Computed values

compound; space group; method; computed E_gap [eV]; measured
O5SeTeZn; Cc; r2SCAN+rVV10; 3.38; -
wurtzite aluminium nitride; -; HSE06; 5.62; band gap = 6.1 eV (direct)
Al3GaO6; R3; DD-r2SCANH with spin-orbit coupling; 8.65; Al3GaO6 (alloy, R-3c): band gap = 7.88 eV (film, XPS energy-loss onset)
NaSbSeTe; R3m; HSE06; 1.32; -
BeGa2O4; R-3; HSE06; 4.96; -
As2Cd2GeP2Si; P1; HSE06; 1.55; -
CsRbMgGeTe4; I-4; DD-r2SCANH with spin-orbit coupling; 2.10; -
Al4Be16Rh3Ru; P-43m; r²SCAN; 0.00; -
Rb2BrCl5; P21/m; HSE06; 3.78; -
O3SnTi; R3m; HSE06; 2.66; O3SnTi (R-3): band gap = 1.82 eV (powder, diffuse reflectance)
Ge5Si4Sn; P21; HSE06; 0.90; -
CdCs2GeI6; Fm-3m; r²SCAN; 0.88; -
As2MgZn; Pca21; HSE06; 1.05; -
LuN2Y; R-3m; HSE06; 0.97; -
NbGeAs3; R3m; HSE06; 0.00; -
Ca2Ga2O5; Ima2; DD-r2SCANH with spin-orbit coupling; 5.38; -